Compound; Symmetry; Case; measured; Method; Remark; Result
trigonal PdPt₂NiSi₂; No. 156; -; -; MACE-MPA-0 (machine-learned potential); -; volume 14.5 Å^3/atom
1T-TaS2; P-3m1; -; -; HSE06+D3(BJ); -; density of states N(E) averaged over approximately EF ± 0.4 eV 0.363 states/eV per atom
tetragonal YGaSiGe; No. 123; 1/1 superlattice; -; HSE; -; calculated energy gap 0.00 eV
rhombohedral Hf₂Sc₂IrNi₂Zn; No. 166; 2/2 superlattice; -; r²SCAN; -; density of states N(E) averaged over approximately EF ± 0.4 eV 0.677 states/eV per atom
tetragonal SrPt₃C; No. 99; -; -; PBEsol+SOC; -; density of states N(E) averaged over approximately EF ± 0.4 eV 0.236 states/eV per atom
ZrCuSiAs-type LaZnAsO; -; -; -; GGA-PBEsol; -; median energy of optical excitations 3.802 eV
Ti6TlInN2; P4/mmm; 1 + 1 superlattice; -; r²SCAN; -; "ρ_calc 7.143 g/cc; mean nearest-neighbour distance 2.258 Å; unit-cell edge length a 4.233 Å; cell length c 8.231 Å; mean nearest-neighbour (NN) distance of indium for a coordination number of 12 2.953 Å; mean nearest-neighbour (NN) distance of thallium for a coordination number of 12 2.979 Å"
tetragonal Rb₂MnBr₄; No. 139; -; -; GGA-PBEsol; not the ground state; magnetic moment 0.71 μB per atom
monoclinic FeRuN₄; No. 10; 1/1 superlattice; -; mBEEF; -; density of states N(E) averaged over approximately EF ± 0.4 eV 0.473 states/eV per atom
hexagonal ordered TiSe₀.₅S₀.₅; No. 187; 2/2 superlattice; -; r²SCAN; -; volume 16.0 Å^3/atom
CdHgSe2; P-4m2; 1 + 1 superlattice; -; Stillinger-Weber (force field); -; "Hill-averaged shear modulus GH 24.59 GPa; VRH Young's modulus 63.81 GPa; Poisson's ratio (Voigt–Reuss–Hill average) 0.298; polycrystalline longitudinal elastic wave velocity vl 3.491 km/s; transverse wave speed cT in a polycrystalline solid 1.874 km/s; Debye temperature from elastic constants 205.3 K"
orthorhombic NbCoSi; No. 62; -; -; optB86b-vdW; doubtful: it includes the strain energy of another functional's geometry; ΔEf -0.73 eV/atom
orthorhombic Ti₂AgAu; No. 25; 1/1 superlattice; -; MACE-MPA-0 (machine-learned potential); -; volume 17.1 Å^3/atom
monoclinic Ru₂BiSb; No. 14; 2/2 superlattice; -; GGA-PBEsol; -; volume 19.0 Å^3/atom
hexagonal ReWTe₄; No. 187; 1/1 superlattice; -; r²SCAN; -; magnetic moment 0.15 μB per atom
tetragonal UOTe; No. 129; -; a = 4.004, c = 7.491 Å (PbFCl type), density 10.55 g/cm³ (tetragonal); GGA-PBEsol; -; "unit-cell edge length a 3.936 Å; cell length c 7.383 Å; ρ_calc 11.08 g/cc; mean nearest-neighbour distance 2.598 Å; mean nearest-neighbour (NN) distance of oxygen for a coordination number of 4 2.309 Å"
tetragonal TiSnS₄; No. 115; 2/2 superlattice; -; GGA-PBEsol; -; volume 21.1 Å^3/atom
SrH₂S₂; -; 2D slab, 180°-twisted bilayer, H-on-H stacking; -; DFT-LDA; -; interlayer binding energy of the bilayer 0.043 J/m²
Pt3Rh3Mg4In2; P4/mmm; 1 + 1 superlattice; -; HSE; -; volume 15.7 Å^3/atom
B1 CaO; -; -; volume 13.91 Å³/atom (diffraction); PBEsol+D3(BJ); -; volume 13.2 Å^3/atom
tetragonal In₂BPBi₂; No. 119; -; -; GGA-PBEsol; -; ΔEf 0.34 eV/atom
rhombohedral YNiCuCd; No. 160; -; -; r²SCAN; -; calculated energy gap 0.00 eV
SnAt₂; -; 2D slab, 180°-twisted bilayer, At-on-At stacking; -; rVV10; -; conduction band minimum below the vacuum level 4.14 eV
Hf2Sc4CuAu; Pmmm; 2 + 2 superlattice; -; BEEF-vdW; -; volume 20.9 Å^3/atom
tetragonal Sc₂Ti₂GaGe; No. 99; 1/1 superlattice; -; GGA-PBEsol; -; volume 18.2 Å^3/atom
L12 TaCo₃; No. 221; -; -; WC; -; density of states N(E) averaged over approximately EF ± 0.4 eV 1.070 states/eV per atom
CoNiPt2; Pmmm; 3 + 3 superlattice; -; r²SCAN; -; magnetic moment 0.91 μB per atom
monoclinic VAg₂; No. 12; -; -; GGA-PBEsol; -; volume 15.9 Å^3/atom
tetragonal Ta₂Ni₃; No. 129; -; -; GGA-PBEsol; -; calculated energy gap 0.00 eV
SrCu2O2; I41/amd; -; -; MACE-MPA-0 (machine-learned potential); -; volume 15.1 Å^3/atom
tetragonal TaAgCu₂; No. 139; -; -; GGA-PBEsol; -; density of states N(E) averaged over approximately EF ± 0.4 eV 0.385 states/eV per atom
MoPt2-type VPt₂; -; -; -; HSE; -; bulk elastic modulus 278 GPa